First-principles data

Within r2SCAN, the TmZnAsO (0 0 1) surface in P4/nmm is found to have a surface energy per unit area of 0.79 J m⁻².
Within r2SCAN, chalcopyrite silver aluminium diselenide is found to have an atomic volume of 24.6 Å³/atom. Experiment gives it a volume of 23.83 Å³/atom (diffraction).
Ti2NbSnN in Cmcm was studied in r2SCAN, where its formation energy per atom equals -0.94 eV per atom.
Na3MoN3 in Cc was studied in HSE06, where its magnetic moment equals 0.00 μ_B/atom.
Mg2HgCdSe4 in I-42m was studied in r²SCAN+rVV10, where its highest principal lattice thermal conductivity (LTC) at 300 K from an r2SCAN phonon BTE calculation equals 2.21 W/(m·K).
Ag3Au5 in Cmmm (gap: HSE06) was studied in r²SCAN, with independent particles, where its thickness for OD 3 at 193 nm equals 91 nm, its n (film, λ = 193 nm) equals 1.37 and its imaginary part of the film's refractive index at 193 nm equals 1.20.
Within G0W0@r²SCAN, Al3Si in Pm-3m is found to have a G0W0 quasiparticle lifetime of electrons 2 eV above the Fermi level of 12.7 fs, a hot-electron inelastic mean free path at 2 eV calculated with G0W0 of 19.4 nm, a hot-electron inelastic mean free path at 5 eV calculated with G0W0 of 4.3 nm, a τ_h at 2 eV (G₀W₀) of 11.7 fs and a hot-hole inelastic mean free path λ_h at 2 eV from one-shot GW of 15.4 nm.
Within anisotropic Eliashberg theory in r²SCAN, Zr2Mo2C3 in C2/m is found to have an anisotropic Eliashberg T_c (r2SCAN) of 2.0 K.
Within r2SCAN, LiLa2Ir4Ge3 in P-4m2 is found to have a formation energy per atom of -0.82 eV per atom.
Within r²SCAN+U, Sr3ScCrO6 in R-3c is found to have a mean free path at which the normalized cumulative κ_ph reaches 0.5 at 300 K in r²SCAN+U BTE calculations of 19.8 nm and a four-phonon scattering fraction for heat-carrying modes at 300 K from the Boltzmann transport equation with r2SCAN+U of 6.2 %.
The (103) surface of Ni4Sn in Imma was studied in r2SCAN, where its WF equals 4.40 eV.
Sr3Al3TaSi2O14 in P321 was studied in G0W0@r²SCAN (with r²SCAN's spin-orbit coupling added), where its smallest direct bandgap in single-shot GW (G₀W₀) with spin–orbit effects equals 7.54 eV and its computed G0W0+SOC direct–fundamental gap difference equals 0.05 eV.
Within r2SCAN, AgZnGaS3 in C222_1 is found to have an atomic volume of 20.8 Å³/atom.
Within Boltzmann equation in r²SCAN, LaSiTe3 in P2_1/c (temperature: 100) is found to have an average κ_L at 100 K (BTE, r2SCAN) of 2.35 W/(m·K), a minimum principal component of κ_ph(100 K) from the BTE at the r²SCAN level of 1.98 W/(m·K), a ratio of maximum to minimum directional lattice thermal conductivity at 100 K from the Boltzmann transport equation with the r2SCAN functional of 1.38, a mean relative phonon linewidth at 100 K (BTE, r2SCAN) of 0.62 % and an off-diagonal share of the lattice thermal conductivity at 100 K from r2SCAN Boltzmann transport of 3.48 %.
Mg2PtSi in P63/mmc was studied in G0W0@r²SCAN, where its G0W0 quasiparticle lifetime of electrons 2 eV above the Fermi level equals 9.5 fs, its hot-electron inelastic mean free path at 2 eV calculated with G0W0 equals 4.8 nm, its hot-electron inelastic mean free path at 5 eV calculated with G0W0 equals 1.9 nm, its τ_h at 2 eV (G₀W₀) equals 10.6 fs and its hot-hole inelastic mean free path λ_h at 2 eV from one-shot GW equals 6.6 nm.
Within r²SCAN+rVV10, Zr2NiAs in P21/m is found to have a shear modulus μ of 84 GPa and a Young modulus of 213 GPa.